Calculated properties

rev-vdW-DF2 gives Nb-site Pt (PtNb) in cubic Laves phase Cr2Nb (1 out of 8) (remark: doubtful: it includes the strain energy of another functional's geometry) a substitution energy E_sub of -0.54 eV.
SCAN+rVV10 predicts that a neutral Si vacancy (site 1 of 2) in SnSiGe2 in C222 (24-atom cell, from the pure elements) (remark: doubtful: it includes the strain energy of another functional's geometry) has an E_form of 2.64 eV.
GGA-PBEsol gives the (101) surface of Co3PdNi2 in P4/mmm (7.3 Å film) a density of states N(E) averaged over approximately E_F ± 0.2 eV of 1.357 states/eV per atom, an electron spin polarization in an energy window around E_F of -76.18 % and a maximum site-projected spin moment of 1.941 μ_B.
GGA-PBEsol gives orthorhombic IrZrGe in No. 62 an E_form of -0.94 eV atom⁻¹.
GW (G0W0 from HSE06) predicts that Cd3HgS3Se in Amm2 has a calculated maximum gap around the Fermi energy of 1.379 eV and a calculated ε(lowest unoccupied) − ε(highest occupied) of 1.379 eV.
LDA predicts that a neutral Al vacancy (next to 6 Al and 8 Ni) in PtNi5Al6 in Pmmm (24-atom cell) has a density of states N(E) averaged over approximately E_F ± 0.4 eV of 0.492 states/eV per atom.
r²SCAN predicts that Pd substituting for Ge in Hf3Ge2 in P4/mbm (1 in 12) has a cell parameter a of 7.133 Å, a lattice constant c of 3.700 Å, a mean distance between the dopant and its 9 nearest neighbours of 2.798 Å and a per-atom volume change ΔV/V_0 of 0.442 %.
GGA-PBEsol gives Cu2NiIn in Cmcm (remark: doubtful: two programs disagree under PBEsol) a power reflection coefficient at 589 nm of 59.15 % and an extinction coefficient κ (λ = 589 nm) of 3.462.
r²SCAN gives the (1 1 0) tetragonal Pd4HfMg3 surface in No. 123 (9.2 Å thin film) a WF of 4.05 eV.
r²SCAN predicts that the (11-20) surface of SrZn3 in R-3m (8.6 Å film) has a WF of 3.47 eV.
r2SCAN+D3(BJ) predicts that Ba4AsP in P4/mmm has an E_form of -1.08 eV atom⁻¹.
r2SCAN+SOC predicts that MgPt3 in Pm-3m has an E_form of -0.59 eV atom⁻¹. In the lab, it shows a formation enthalpy of -178 kJ/mol (at 298 K, by solution calorimetry).
GGA-PBEsol gives the (1 0 0) tetragonal HgCu2SiS4 surface in No. 121 (5.4 Å thin film) a calculated electronic band gap of 0.97 eV.
HSE gives a neutral missing H atom (VH) (site 2 of 2) in monoclinic CsH4AlO2F4 in No. 15 (simulation box of 24 atoms) (remark: doubtful: differences from other cells or methods may come from unequal k-meshes, smearings or other settings) a maximum site-projected spin moment of 0.430 μ_B.
r²SCAN predicts that K2CdGeSe3S in Cm has a volume of 27.1 A^3/atom.
LDA gives rhombohedral Ga2CuPt4La in No. 166 a density of states N(E) averaged over approximately E_F ± 0.4 eV of 0.412 states/eV per atom.
HSE gives monoclinic Pb6S5Te in No. 12 a calculated electronic band gap of 0.88 eV.
GGA-PBEsol gives the (1 0 0) tetragonal NbEuNaKO5 surface in No. 129 (5.6 Å thin film) an ionisation energy of 4.22 eV.
r2SCAN+rVV10 gives the (10-10) hexagonal Co3IrNb2 surface in No. 194 (8.2 Å thin film) a specific surface energy of 3.03 J/m2.
HSE gives the (1 1 0) tetragonal Mo5W4Nb surface in No. 123 (8.9 Å thin film) a WF of 4.74 eV.
HSE06+BSE predicts that tetragonal MoSc2O6 in No. 121 has a binding energy E_bind of the lowest momentum-direct exciton of 0.983 eV, a lowest bright exciton energy of 4.340 eV and a real part of the complex refractive index at 589 nm with excitonic effects of 2.251.
r2SCAN+SOC predicts that a neutral Ta vacancy (next to 1 Ti and 7 W) in TiTa6W5 in Immm (24-atom cell, from the pure elements) has an E_form of 4.80 eV.
r²SCAN gives the (10-10) NiAs-type barium oxide surface (16.2 Å thin film) an EA of 0.53 eV. Experiment gives BaO (Fm-3m) an electron affinity of 1.3 eV.
GGA-PBEsol predicts that a neutral O interstitial defect (O_i) in triclinic Zn11NiHf in No. 2 (simulation box of 26 atoms) has a density of states N(E) averaged over approximately E_F ± 0.4 eV of 0.301 states/eV per atom.
HSE gives the (10-10) hexagonal SnNiSc surface in No. 189 (6.2 Å thin film) a calculated electronic band gap of 0.00 eV.
HSE predicts that ScNiAl in P31m has a density of states N(E) averaged over approximately E_F ± 0.4 eV of 0.523 states/eV per atom.
GGA-PBEsol gives orthorhombic ordered Sn0.75Si0.25O2 in No. 71 an effective mass of electrons of 0.22 mₑ.
optB88-vdW gives hexagonal lanthanum aluminum germanide (LaAlGe) in No. 194 (remark: doubtful) a density of states N(E) averaged over approximately E_F ± 0.4 eV of 0.299 states/eV per atom.
SCAN+rVV10 predicts that tetragonal VNbLu2O8 in No. 119 has a median optical transition energy E_med of 8.159 eV.
r²SCAN predicts that Sn-site Ga (GaSn) in monoclinic SnGe5SeTe5 in No. 6 (1 out of 4) has a substitution energy E_sub of 0.14 eV.
SOGGA predicts that monoclinic Sc6PTe3Se2 in No. 12 has a density of states N(E) averaged over approximately E_F ± 0.4 eV of 0.478 states/eV per atom.
vdW-DF-cx gives the (0 1 0) orthorhombic Ir5Ta surface in No. 65 (17.4 Å thin film) a density of states N(E) averaged over approximately E_F ± 0.2 eV of 0.823 states/eV per atom.